First-principles data

With r²SCAN, we obtain for a substitutional mercury impurity at the indium site (HgIn) in InAl$_6$Sb$_7$ (R3m) (on 1 of 4 sublattice sites) a lattice constant a of 4.393 Å, a c of 75.81 Å, an avg. dopant–NN distance (4 neighbors) of 2.774 Å and a ΔV/V (per-atom volumes) of -0.241 %. With LDA, we obtain for a sheet of Mo5Se8Te2 an IP of 5.35 eV. Calculations on a (11$\bar{2}$0)-oriented Cr$_4$AuGaC$_2$ surface (P$\bar{6}$m2) (film 4.3 angstroms in thickness) with r²SCAN (remark: doubtful) yield a surface energy γ of 1.84 J/m^2. With r2SCAN+D3(BJ)-ATM, we obtain for Nb8Ir (Fmmm) a N(E) within ~0.4 eV of E$_F$ of 0.822 states/eV per atom. With r2SCAN+rVV10, we obtain for the neutral gallium vacancy (VGa) (next to 3 Se and 1 Te) in Cu$_3$Ga$_3$Se$_2$Te$_4$ (Cc) (vs. pure elements, 24 atoms/cell) a defect formation enthalpy ΔH$_f$ of 2.16 eV. Calculations on a (10$\bar{1}$0)-oriented Sc$_3$RuPt$_2$ surface (P$\bar{3}$m1) (film 15.8 angstroms in thickness) with r2SCAN+SOC (remark: doubtful: it includes the strain energy of another functional's geometry) yield a surface energy γ of 1.69 J/m^2. With LDA, we obtain for AsPN$_2$F$_4$ (Cm) a calculated VBM–CBM gap of 3.83 eV. Experimentally, AuSn4 (Aea2) has a volume of 24.84 Å³/atom (diffraction). Calculations on eta-AuSn$_4$ (Ccce) with GGA-PBEsol yield a cell volume per atom of 24.8 Å³ per atom. With r²SCAN, we obtain for a neutral chlorine-on-cobalt antisite (ClCo) in a sheet of CoCl$_3$ (32 atoms/cell) a total spin magnetic moment of the cell of 2 μB and a largest local magnetic moment (spin contribution) of 0.444 μB. With PET-OMat-S (machine-learned potential), we obtain for a (110)-oriented MnFe$_3$Co surface (Imm2) (film 6.0 angstroms in thickness) a surface energy γ of 2.33 J/m^2. With PET-OMAD-S (machine-learned potential), we obtain for a (110)-oriented Nb$_3$Au surface (P4/mmm) (film 7.1 angstroms in thickness) a surface energy γ of 2.02 J/m^2. With r²SCAN, we obtain for a (100)-oriented V$_2$AgO$_6$ surface (P$\bar{1}$) (film 6.9 angstroms in thickness) (remark: doubtful) an IP of 6.88 eV. Calculations on SnPtS$_3$Se (C2/m) with HSE yield a lattice constant a of 12.47 Å, a cell parameter along the b axis of 7.267 Å and a c of 7.356 Å. With r²SCAN, we obtain for a (010)-oriented Co$_3$NiCu$_3$ surface (Imm2) (film 5.2 angstroms in thickness) a surface energy γ of 2.17 J/m^2. Calculations on a (110)-oriented TiSnS$_3$Se surface (Imm2) (film 15.1 angstroms in thickness) with r²SCAN yield an average nearest-neighbor distance of 2.433 Å, a film thickness (nucleus to nucleus) of 13.69 Å and a minimum nearest-neighbour distance of 2.273 Å. With r²SCAN, we obtain for Pb$_4$S$_7$O (R3) a calculated density of 5.738 g/cm³, an average nearest-neighbor distance of 2.234 Å, a lattice constant a of 9.121 Å, a c of 12.88 Å, an average distance from O to its 3 nearest neighbors of 2.302 Å and an average distance from S to its 3 nearest neighbors of 2.655 Å. Calculations on a neutral Ta vacancy (site 2 of 2) in TiAlTa2C4 (P2/m) (32-atom cell) with rev-vdW-DF2 yield a N(E) within ~0.4 eV of E$_F$ of 0.237 states/eV per atom. Calculations on a (11$\bar{2}$0)-oriented Ti$_4$InGeN$_2$ surface (P$\bar{6}$m2) (film 7.6 angstroms in thickness) with LDA yield a N(E) within ~0.2 eV of E$_F$ of 0.586 states/eV per atom. Calculations on PtPdV$_6$SiGe$_3$ (Pm) with HISS (remark: doubtful: it includes the strain energy of another functional's geometry) yield a mixing enthalpy with respect to Pm PtPdV$_6$Si$_4$ and Pm PtPdV$_6$Ge$_4$ of 1.869 meV/atom. In the lab, bulk Ba2ThCu2S5 (C2/m) shows a band gap of 1.86 eV (single crystal, single-crystal optical measurement). With HSE, we obtain for the (010) surface of Ba2ThCu2S5 (C2/m) (4.1 Å film) a calculated VBM–CBM gap of 2.80 eV. Calculations on the trigonal Nb₃WCN₃ (112̄0) surface (P3m1) (5.9 Å thick layer) with HSE (remark: doubtful: it includes the strain energy of another functional's geometry) yield a surface energy γ of 3.44 J/m^2. With SOGGA, we obtain for a substitutional oxygen impurity at the nitrogen site (ON) in a sheet of HfNAt (on 1 of 8 sublattice sites) (remark: doubtful: it includes the strain energy of another functional's geometry) a substitutional energy of -1.56 eV. Calculations on an atomically thin sheet of CoSbS$_3$ (C2/m) (2-layer slab) with rev-vdW-DF2 yield an IP of 5.38 eV. Calculations on a (110)-oriented MoMn$_2$Ga surface (P4/mmm) (film 8.4 angstroms in thickness) with PBEsol+DMFT yield a maximum long-time d-shell magnetic moment in the paramagnetic phase of 3.224 μB and a largest instantaneous d-shell magnetic moment of 3.486 μB. With PET-OMAD-S+D3(BJ) (machine-learned potential), we obtain for ZnSbI (Cmcm) a lowest zone-center optical phonon frequency (negative if imaginary) of 29.41 cm^-1. With LDA (VWN), we obtain for SrCa2O3 (P-3m1) a m$_e$* of 0.54 m₀. With r2SCAN+rVV10, we obtain for a substitutional manganese impurity at the silicon site (MnSi) in gamma-Nb$_5$Si$_3$ (on 1 of 12 sublattice sites) a substitutional energy of 2.40 eV. Calculations on Ti$_3$Pd$_3$SiGe$_2$ (P$\bar{6}$2m) with mBEEF yield a heat of formation of -0.83 eV/atom. Calculations on SrYSb (I4/mmm) with PET-MAD-S 1.6 (machine-learned potential) yield a compression modulus of 40 GPa. When V2O3 (monoclinic, C2/c) is measured, the ordered moment is 1.2 μB (for V, neutron diffraction). Calculations on V$_2$O$_3$ (R$\bar{3}$) with TM (remark: doubtful) yield a largest local magnetic moment (spin contribution) of 1.663 μB. With r2SCAN+D3(BJ), we obtain for a neutral gallium-on-selenium antisite (GaSe) (site 3 of 3) in ordered GaSe$_{0.75}$S$_{0.25}$ (P$\bar{6}$m2) (vs. pure elements, 48 atoms/cell) a defect formation enthalpy ΔH$_f$ of 3.44 eV. Calculations on a neutral oxygen interstitial defect ($\mathrm{O_{i}}$) in Nb$_4$NiInC$_2$ (P$\bar{6}$m2) (32 atoms/cell) with PBEsol+DMFT yield a maximum long-time d-shell magnetic moment in the paramagnetic phase of 0.099 μB and a largest instantaneous d-shell magnetic moment of 1.705 μB.